gold gallium antimonide AuGa₈Sb [C2], neutral gallium vacancy defect (3-fold site), 30-atom simulation cell; DFT (r2SCAN); density of states within about 0.4 eV of the Fermi level: 0.380 states/eV per atom
BiSb3Te4Se2, neutral Sb vacancy (next to 3 Se and 3 Te) in a sheet, 20-atom cell; DFT (PBE); height between the outermost atoms: 7.479 Å; mean outward shift of the defect site's first shell of neighbours: 0.097 Å; largest shift of a host atom: 0.304 Å
lanthanum scandium indium oxide La₄ScIn₃O₁₂ [P1̄]; DFT (PBEsol); volume: 13.7 Å³/atom
In2SeS [R3m], As substituting for S (site 1 of 2), 1 in 8; optB86b-vdW (remark: doubtful: it includes the strain energy of another functional's geometry); substitution energy: 1.79 eV
ScGe₂SbTe₅ [P3m1], sulfur incorporated on the tellurium sublattice (next to 3 Sb), substituted fraction x = 1/20; rVV10; lattice constant a: 4.264 Å; lattice constant c: 17.25 Å; mean distance from the doped site to its 3 nearest neighbours: 2.707 Å; change in volume per atom: -1.102 %
scandium indium aluminum nitride Sc₂InAl₃N₆ [Amm2], neutral nitrogen vacancy defect (site 5 of 6), vs. pure elements, 24 atoms/cell; revPBE (remark: doubtful: it includes the strain energy of another functional's geometry); formation energy: 2.29 eV
cesium silver oxide CsAgO [I4/mmm], neutral hydrogen interstitial, vs. pure elements, 36 atoms/cell; DFT (PBEsol) (remark: doubtful: it includes the strain energy of another functional's geometry); formation energy: 0.61 eV
cotunnite-type calcium fluoride (010), 5.3 Å slab; DFT (LDA); calculated band gap: 7.08 eV; vs observed: bulk CaF2 (Fm-3m): band gap = 12.0 eV